Simulation summary

We ran mBJ on monoclinic Al1 Cu1 S1 Se1 (C2) and found that its calculated E_gap is 2.1 eV. We ran B3PW91 on monoclinic Hg1 Pb5 Se6 (C2/m) (biaxially strained by +1.5% in the (001) plane) and found that its calculated E_gap is 1.0 eV. When tetragonal Ag2 Mg1 S4 Sn1 (P-42m) is calculated with hybrid DFT (HSE06), the calculated E_gap is 1.7 eV. When triclinic Ag3 Cu1 S8 Si2 Zn2 (P1) (uniaxially strained by +2% along [010]) is calculated with hybrid DFT (HSE06), the calculated E_gap is 2.5 eV. We ran evGW0@PBEsol on Pb2SnO4 (I4/mmm) (at 12 GPa) and found that its calculated E_gap is 2.7 eV. We ran LAK on orthorhombic Br1 Cl1 Na6 O2 (Cmmm) and found that its calculated E_gap is 2.6 eV. We ran evGW0@r²SCAN on Ge4Zn2O4Br3Cl (P1) (at 2 GPa) and found that its calculated E_gap is 3.5 eV. We ran LDA+U on ScFeC2 (Amm2) and found that its calculated E_gap is 0.0 eV. When MgMnCoPt (P-42m) (-1% biaxial strain in the (100) plane) is calculated with hybrid DFT (HSE06), the calculated E_gap is 0.0 eV. We ran rVV10 on rhombohedral perovskite LaNiO3 and found that its calculated E_gap is 0.0 eV. Measurements on it find a band gap of 0 eV (a metal, no gap). We ran B1WC on triclinic Br3 Na1 Sn1 (P1) and found that its calculated E_gap is 2.9 eV. When C4H5BrClN3 (P-1) is calculated with HISS, the calculated E_gap is 3.8 eV. We ran hybrid DFT (HSE06) on cubic Au3 Cr1 (Pm-3m) (biaxially strained by -2% in the (001) plane) and found that its calculated E_gap is 0.0 eV. We ran hybrid DFT (HSE06) on orthorhombic Cd6 Mg2 Sr1 (Immm) and found that its calculated E_gap is 0.0 eV. When trigonal F6 In2 Zr1 (P-31m) (at 3 GPa) is calculated with HSEsol, the calculated E_gap is 2.5 eV. When cubic Al1 Cu1 (Pm-3m) is calculated with DFT (r2SCAN), the calculated E_gap is 0.0 eV. Experimentally, Al1 Cu1 (C2/m) has a band gap of 0 eV (metallic, no gap). We ran DFT (r2SCAN) on rhombohedral Bi1 Ca2 O6 Pb1 (R3) (biaxially strained by -0.5% in the (10-10) plane) and found that its calculated E_gap is 0.0 eV. When triclinic Ag1 Al2 Cu1 Te4 (P1) is calculated with hybrid DFT (HSE06), the calculated E_gap is 0.8 eV. When Rb2PdSSe (Cm) is calculated with DFT (r2SCAN), the calculated E_gap is 1.2 eV. When C20H14N2 (P-1) (at 1 GPa) is calculated with non-SCC DFTB+LJ (tight binding), the calculated E_gap is 1.9 eV. We ran DFT (LDA) on tetragonal Mn2 Ni2 Pd1 Pt1 (P4/mmm) (at 2 GPa) and found that its calculated E_gap is 0.0 eV. When Sc4PdPtAl2 (Pmm2) is calculated with DFT (r2SCAN), the calculated E_gap is 0.0 eV. When trigonal Al4 In2 P3 Sb3 (P3m1) is calculated with revPBE0, the calculated E_gap is 1.0 eV. We ran r²SCAN+D4 on triclinic C3H3N7O3 (P-1) (biaxially strained by +1.6% in the (100) plane) and found that its calculated E_gap is 3.5 eV.